Computed values

cubic niobium(III) nitride by r2SCAN -> V/N 10.7 Å³/atom; vs measured: volume = 10.50 Å³/atom (diffraction)